Experiment gives ScBO3 (R-3c) a thermal conductivity of 23 W/(m K) (along c, 300 K, absolute steady-state longitudinal heat flow). When ScBO3 (R32) (temperature: 300) is calculated with Boltzmann equation in r²SCAN, the mean lattice thermal conductivity in r2SCAN at 300 K is 11.8 W/(m K), the lattice thermal conductivity in its worst direction at 300 K by the Boltzmann equation in r2SCAN is 11.64 W/(m K), the ratio of the best direction's lattice thermal conductivity to the worst's at 300 K by the Boltzmann equation in r2SCAN is 1.04, the mean width of the phonons, as a share of their frequency, at 300 K by the Boltzmann equation in r2SCAN is 1.20 % and the share of the lattice thermal conductivity that is tunnelling between modes at 300 K by the Boltzmann equation in r2SCAN is 5.00 %.